{"formula": "trigonal WVC2", "sg": "No. 164", "xc": "r2SCAN", "lowest zone-centre optic mode frequency (negative when imaginary) [cm-1]": 188.4, "phonon-limited basal-plane resistivity at 300 K [μΩ cm]": 31.92, "phonon-limited electrical resistivity ρ_c at 300 K [μΩ cm]": 29.62, "λ_ep": 0.726, "conduction-electron mean free path at 300 K [nm]": 2.753}
{"formula": "rhombohedral AlVC2", "sg": "No. 166", "xc": "PBEsol", "average volume per atom [A^3/atom]": 9.1}
{"formula": "B2 CoAl", "sg": "No. 221", "case": "uniaxial strain ∥ [110]: +2.25%, transverse dimensions constant", "xc": "r2SCAN", "remark": "without LO-TO splitting", "highest phonon wavenumber at q = 0 (without LO–TO splitting) [cm-1]": 350}
{"formula": "trigonal HfMoN", "sg": "No. 156", "xc": "PBEsol", "average volume per atom [A^3/atom]": 13.5}
{"formula": "B3 AlSb", "case": "+3% (001) biaxial strain", "xc": "r2SCAN", "energy relative to the unstrained structure [meV/atom]": 13.78, "mean in-plane normal stress in the tension-positive convention [GPa]": 2.415}
{"formula": "trigonal HfWNbC3", "sg": "No. 156", "xc": "r2SCAN", "average volume per atom [A^3/atom]": 11.3}
{"formula": "zinc-blende SiC", "xc": "PBE", "m_h* (harmonic average over directions) [mₑ]": 0.487, "expt.": "hole mass 0.45 m_e (3C)"}
{"formula": "NiAs-type PtSb", "sg": "P63/mmc", "xc": "r2SCAN", "average volume per atom [A^3/atom]": 20.9, "expt.": "volume 20.10 Å³/atom (diffraction)"}
{"formula": "half-Heusler ScNiSb", "sg": "No. 216", "case": "under biaxial strain of +1% in the (111) plane, other dimensions fixed", "xc": "PBEsol", "average nearest-neighbor distance ⟨d_NN⟩ [Å]": 2.616, "minimum distance from Sc to its nearest neighbors [Å]": 2.616, "longest center-to-vertex distance in the Sc coordination polyhedron [Å]": 2.636}
{"formula": "NaCl-type RbBr", "xc": "r2SCAN", "computed smallest direct gap [eV]": 4.887, "expt.": "band gap 7.4 eV (rocksalt)"}
{"formula": "trigonal CoCuAl3", "sg": "No. 156", "xc": "SevenNet-0 (machine-learned potential)", "remark": "without LO-TO splitting", "highest phonon wavenumber at q = 0 (without LO–TO splitting) [cm-1]": 320}
{"formula": "rhombohedral BaHg", "sg": "No. 166", "xc": "PET-OMAD-S (machine-learned potential)", "average volume per atom [A^3/atom]": 34.3}
{"formula": "CaAl2Si2-type BaMg2As2", "sg": "P-3m1", "xc": "HSE06@PBE", "computed smallest direct gap [eV]": 2.251}
{"formula": "MgGeP2", "sg": "P3m1", "xc": "AM05", "remark": "doubtful", "density of electronic states g(E) within roughly 0.2 eV on either side of the Fermi level [states/eV per atom]": 0.190}
{"formula": "NbMoN", "sg": "P3m1", "xc": "PBEsol", "crystallographic density D_x [g/cm³]": 8.808, "average nearest-neighbor distance ⟨d_NN⟩ [Å]": 2.111, "a-axis length [Å]": 3.082, "unit-cell parameter c [Å]": 4.649, "average of the 3 shortest interatomic distances from the Nb site [Å]": 2.142}
{"formula": "hexagonal AlRu", "sg": "No. 194", "xc": "r2SCAN", "density of electronic states g(E) within roughly 0.2 eV on either side of the Fermi level [states/eV per atom]": 0.470, "average v_F [10⁵ m/s]": 6.621, "VRH shear modulus G [GPa]": 110.3, "E_VRH [GPa]": 281.2, "C11 [GPa]": 328.2, "C12 [GPa]": 113.0, "expt.": "AlRu (Pm-3m): shear modulus 106 GPa (polycrystal, experimental column of Table 8), Young's modulus 271 GPa (polycrystal, experimental column of Table 8)"}